DFT results

According to r²SCAN, Sc4Pt3Cu (#6) has a shear modulus of 36 GPa and a Young's modulus of 99 GPa.
At the HSE level, CrGeO4 (#109) shows a computed band gap of 1.25 eV.
According to r²SCAN+rVV10, InSn3Te4 (#123) has a formation energy of -0.30 eV/atom.
At the r²SCAN+U+rVV10 level, La4PtO8 (#12) shows a density of 6.80 g/cm³ and an energy above competing phases of 63 meV/atom.
At the r²SCAN level, Sr6GeO8 (#225) shows a density of 4.80 g/cm³, an energy above competing phases of 143 meV/atom and a cohesive energy of 5.22 eV/atom.
According to HSE, C4H4N2S2 (#14) has a computed band gap of 3.28 eV.
According to r²SCAN, Fe2MoAl (#225) has a formation energy of -0.11 eV/atom.
At the r²SCAN level, Th2S3-type titanium sesquioxide shows a formation energy of -3.18 eV/atom. Measurements on Ti2O3 (R-3c) find a formation enthalpy of -1536 kJ/mol (298 K).
At the r²SCAN for the defects, against the other code's G0W0 band edges level, Nd2PtO4 (#64) shows a p-type doping limit above G0W0's valence-band top of 0.27 eV and a n-type doping limit below G0W0's conduction-band bottom of 0.61 eV.
According to r²SCAN+rVV10, CoNi8 (#139) has a computed band gap of 0.00 eV.
According to r²SCAN+U, rutile GeO2 (P42/mnm) has a formation energy of -1.92 eV/atom. In the lab, GeO2 (P42/mnm) shows a formation enthalpy of -580.1 kJ/mol (298.15 K).
According to r²SCAN, V16AsSe15 (#8) has a formation energy of -1.02 eV/atom.
According to r²SCAN, SrBi3 (#221) has a shear modulus of 13 GPa and a Young's modulus of 35 GPa.
According to r²SCAN+rVV10, Ag13Ga5 (#6) has a formation energy of -0.02 eV/atom.
According to r²SCAN, Ca2CdAs2 (#36) has a bulk modulus of 47 GPa.
At the r²SCAN level, durangite (NaAl(AsO4)F) shows a volume of 11.1 Å³/atom. Measurements on it find a volume of 10.93 Å³/atom (diffraction).
At the r²SCAN level, Lu4Hf3O12 (#2) shows a formation energy of -3.85 eV/atom.
According to HSE, LaYO3 (Ibca) has a computed band gap of 4.82 eV.
According to RPBE, B2 YZn(110) (#221) has an adsorption energy of O by RPBE of -2.519 eV.
According to r²SCAN+U, LiMnSi2O6 (P-1) has a magnetic moment of 0.00 μB/atom.
According to r²SCAN, Reuss's bound at 300 K, 9R-BaMnO3 (R-3m) has a Reuss bulk modulus at 300 K by r2SCAN of 113.1 GPa.
According to r²SCAN, BaTiGeSi2O9 (Ama2) has a volume of 13.8 Å³/atom.
According to G0W0 with spin-orbit coupling, Pb2Sb2Te5 (#164) has a computed band gap of 0.21 eV.
At the r²SCAN level, Cu5Au6(011) (#71) shows a surface energy of 1.13 J/m2.
At the r²SCAN level, zinc indate (ZnIn2O4) (#91) shows a formation energy of -1.73 eV/atom.
At the derived from HSE06, and from the study of doping limits (r²SCAN+rVV10, against HSE06's band edges) level, HoH2Cl (#166) shows a span between the two doping limits of 1.81 eV.
At the r²SCAN level, HfTi2N(041) (#65) shows a work function of 2.83 eV.
According to r²SCAN, FeIn17Mo3O36 (#1) has a density of 6.84 g/cm³, an energy above competing phases of 39 meV/atom and a cohesive energy of 4.75 eV/atom.
At the r²SCAN level, Mo2NiP (C2/m) shows a shear modulus of 100 GPa and a Young's modulus of 267 GPa.
According to r²SCAN+rVV10, Th2In(312) (#140) has a surface energy of 1.36 J/m2.
At the r²SCAN level, BaPdAs (#187) shows a volume of 26.2 Å³/atom.
At the r²SCAN level, LaCoGeN (#129) shows a density of 6.49 g/cm³, an energy above competing phases of 347 meV/atom, a cohesive energy of 4.85 eV/atom and a states at Fermi level of 0.47 per eV per atom.